Calculated properties

Crystal, Space group, Case, Method, Remark, Result, observed
CsKCdPb, "Ama2, No. 40", -, DFT (r2SCAN), -, cell length a 6.846 angstrom; unit-cell edge length b 8.822 angstrom; lattice parameter c 11.60 angstrom, -
Ti3ZnN, "P63/mmc, No. 194", "As on the N site, 1 in 6", DFT (r2SCAN), -, cell length a 5.740 angstrom; lattice parameter c 5.032 angstrom; average bond length at the dopant site (6 nearest neighbors) 2.371 angstrom; relative variation of the volume per atom 5.287 %, -
In4GaAsSb4, R3m, -, DFT (r2SCAN), -, cell length a 4.515 angstrom; lattice parameter c 55.39 angstrom; volumetric mass density 5.558 g/cc; mean nearest-neighbour distance 2.726 angstrom; closest atom–atom distance 2.648 angstrom, -
Mg3RhZn8, "Cm, No. 8", -, DFT (r2SCAN), -, cell length a 8.722 angstrom; unit-cell edge length b 5.035 angstrom; lattice parameter c 8.715 angstrom, -
Sn3Ge3Si, "Cm, No. 8", -, DFT (r2SCAN), -, cell length a 7.378 angstrom; unit-cell edge length b 4.260 angstrom; lattice parameter c 24.59 angstrom, -
MgZn7S4Se4, "Cm, No. 8", "P on the S site (site 2 of 4), 1 in 8", DFT (r2SCAN), -, cell length a 14.46 angstrom; unit-cell edge length b 3.925 angstrom; lattice parameter c 13.66 angstrom; average bond length at the dopant site (4 nearest neighbors) 2.324 angstrom; relative variation of the volume per atom 0.093 %, -
Ti3TaIn2, P4/mmm, "V substituting for Ta, 1 in 4", DFT (r2SCAN), -, cell length a 3.287 angstrom; lattice parameter c 10.17 angstrom; average bond length at the dopant site (8 nearest neighbors) 2.705 angstrom; relative variation of the volume per atom -1.065 %, -
ordered W0.8Mo0.2, "I4/m, No. 87", -, DFT (r2SCAN), -, cell length a 7.078 angstrom; lattice parameter c 3.165 angstrom; volumetric mass density 17.41 g/cc; mean nearest-neighbour distance 2.740 angstrom; closest atom–atom distance 2.740 angstrom, -
LiBa2PtO6, "Fm-3m, No. 225", "Co on the Pt site, 1 in 4", DFT (r2SCAN), -, cell length a 8.081 angstrom; average bond length at the dopant site (6 nearest neighbors) 1.831 angstrom; relative variation of the volume per atom -0.344 %, -
2H-tungsten telluride, -, "As on the Te site, 1 in 16", r2SCAN+rVV10, -, cell length a 3.542 angstrom; lattice parameter c 13.99 angstrom; average bond length at the dopant site (3 nearest neighbors) 2.524 angstrom; relative variation of the volume per atom -1.953 %, -
MgV4AlC2, P-6m2, "Ge substituting for Al, 1 in 4", DFT (r2SCAN), -, cell length a 2.929 angstrom; lattice parameter c 13.46 angstrom; average bond length at the dopant site (12 nearest neighbors) 2.814 angstrom; relative variation of the volume per atom -0.060 %, -
alpha-manganese molybdate, -, -, DFT (r2SCAN), not the ground state, cell length a 10.48 angstrom; unit-cell edge length b 9.476 angstrom; lattice parameter c 7.139 angstrom; conventional unit cell angle β 106.7 degrees, "a = 10.469, b = 9.516, c = 7.143 Å (single crystal, single-crystal X-ray diffraction, on the paper's own axes)"
scandium dioxide, "C2/m, No. 12", -, DFT (PBEsol), -, cell length a 6.560 angstrom; unit-cell edge length b 3.361 angstrom; lattice parameter c 5.712 angstrom; volumetric mass density 4.080 g/cc; mean nearest-neighbour distance 1.886 angstrom; mean nearest-neighbour (NN) distance of scandium for a coordination number of 7 2.163 angstrom, -
Sr3Zn3Al, "P-1, No. 2", -, DFT (r2SCAN), -, cell length a 4.687 angstrom; unit-cell edge length b 6.195 angstrom; lattice parameter c 14.90 angstrom, -
TiTaNbRu3, "P4mm, No. 99", "Sc on the Ta site, 1 in 4", DFT (r2SCAN), -, cell length a 3.096 angstrom; lattice parameter c 9.583 angstrom; average bond length at the dopant site (8 nearest neighbors) 2.708 angstrom; relative variation of the volume per atom -0.254 %, -
CaTiNbIr2, "I-4m2, No. 119", "Ba on the Ca site, 1 in 5", DFT (r2SCAN), -, cell length a 4.382 angstrom; lattice parameter c 10.58 angstrom; average bond length at the dopant site (16 nearest neighbors) 3.424 angstrom; relative variation of the volume per atom 1.487 %, -
Zn3SSeTe, "Imm2, No. 44", -, DFT (PBEsol), -, cell length a 4.032 angstrom; unit-cell edge length b 4.033 angstrom; lattice parameter c 16.96 angstrom, -
Ga3Al2P2As3, Cm, "N substituting for P (site 1 of 2), 1 in 6", DFT (r2SCAN), -, cell length a 12.94 angstrom; unit-cell edge length b 3.903 angstrom; lattice parameter c 9.546 angstrom; average bond length at the dopant site (4 nearest neighbors) 2.035 angstrom; relative variation of the volume per atom -3.763 %, -
WPd4, "R-3m, No. 166", "Ag on the Pd site (next to 12 Pd), 1 in 28", DFT (r2SCAN), -, cell length a 2.778 angstrom; lattice parameter c 33.91 angstrom; average bond length at the dopant site (12 nearest neighbors) 2.803 angstrom; relative variation of the volume per atom 0.364 %, -
half-Heusler LuPtSb, F-43m, "Co substituting for Pt, 1 in 8", DFT (r2SCAN), -, cell length a 6.461 angstrom; average bond length at the dopant site (8 nearest neighbors) 2.715 angstrom; relative variation of the volume per atom -1.441 %, -
MgPtPdAu, "Pmmm, No. 47", "Pb on the Mg site, 1 in 8", DFT (r2SCAN), -, cell length a 3.911 angstrom; unit-cell edge length b 4.045 angstrom; lattice parameter c 4.052 angstrom; average bond length at the dopant site (12 nearest neighbors) 2.886 angstrom; relative variation of the volume per atom 1.568 %, -
Na2CaSnBr6, "R3, No. 146", "Hg on the Na site (site 2 of 2), 1 in 6", DFT (r2SCAN), -, cell length a 7.449 angstrom; lattice parameter c 20.15 angstrom; average bond length at the dopant site (6 nearest neighbors) 3.160 angstrom; relative variation of the volume per atom 1.494 %, -
Ti3Pd, Pm-3n, "Cd substituting for Pd, 1 in 8", DFT (r2SCAN), -, cell length a 5.060 angstrom; average bond length at the dopant site (12 nearest neighbors) 2.883 angstrom; relative variation of the volume per atom 1.138 %, -
Ba2Ag4Ga3Al, "C222, No. 21", "Cu on the Ag site (site 1 of 3), 1 in 12", DFT (PBEsol), -, cell length a 6.352 angstrom; unit-cell edge length b 6.513 angstrom; lattice parameter c 10.79 angstrom; average bond length at the dopant site (4 nearest neighbors) 2.481 angstrom; relative variation of the volume per atom -1.069 %, -
Sr2ZnO2I2, -, free-standing 2D crystal, DFT (r2SCAN), -, cell length a 4.126 angstrom; out-of-plane distance between the outermost atoms 6.605 angstrom, -
MAX-phase Zr2InN, -, "S on the N site, 1 in 8", DFT (r2SCAN), -, cell length a 3.329 angstrom; lattice parameter c 14.93 angstrom; average bond length at the dopant site (6 nearest neighbors) 2.438 angstrom; relative variation of the volume per atom 2.501 %, -
Cs2K2HgSb2, "R-3m, No. 166", "Tl on the Hg site, 1 in 4", DFT (r2SCAN), -, cell length a 6.193 angstrom; lattice parameter c 32.14 angstrom; average bond length at the dopant site (2 nearest neighbors) 2.712 angstrom; relative variation of the volume per atom 0.666 %, -
Hf3Co4Ge2Si2, "Immm, No. 71", -, DFT (r2SCAN), -, cell length a 3.742 angstrom; unit-cell edge length b 6.481 angstrom; lattice parameter c 12.71 angstrom, -
Ba4As, "Pm-3m, No. 221", -, DFT (r2SCAN), -, cell length a 6.564 angstrom, -
Ta5Ru, P4/mmm, "Ag substituting for Ru, 1 in 4", DFT (r2SCAN), -, cell length a 3.251 angstrom; lattice parameter c 9.854 angstrom; average bond length at the dopant site (8 nearest neighbors) 2.828 angstrom; relative variation of the volume per atom 1.089 %, -
silver antimonate, "C2/m, No. 12", "Bi on the Sb site, 1 in 6", hybrid DFT (HSE06), -, cell length a 5.441 angstrom; unit-cell edge length b 9.265 angstrom; lattice parameter c 6.279 angstrom; average bond length at the dopant site (6 nearest neighbors) 2.099 angstrom; relative variation of the volume per atom 1.465 %, -
UBi2O6, "P-3m1, No. 164", -, DFT (PBEsol), -, cell length a 3.855 angstrom; lattice parameter c 9.606 angstrom, -